DFT results

Crystal  Space group  Case  Theory  Volume per atom [A^3/atom]  observed
SnVO2  R-3m  -  LDA+U  13.3  -
PtNb2Ta2  Cm  +1.2% uniaxial strain along [010]  PBEsol  17.1  -
Cd2ZnPbSe2Te2  Cm  -  OFR2  30.1  -
ordered CdSe0.5Te0.5  P3m1  -  PBEsol  31.1  -
CdSiF6  R-3  +1% biaxial strain in the (10-10) plane  r2SCAN  12.4  -
La2Ca3  R-3m  -  r2SCAN  40.9  -
SrTlBr3  R3c  -  r2SCAN+rVV10  37.9  -
full-Heusler AlNi2Mn  -  -  vdW-DF-C09  11.7  -
scheelite-type lutetium arsenate  -  -  r2SCAN+D3(BJ)-ATM  11.1  LuAsO4 (I41/amd): volume = 12.53 Å³/atom (diffraction)
MgZn4STe4  I-4  -  AM05  27.8  -
TaWV2Ge2  P4mm  -  r2SCAN  14.8  -
HgLaSi  P63/mmc  -  PET-OMat-S (machine-learned potential)  25.0  -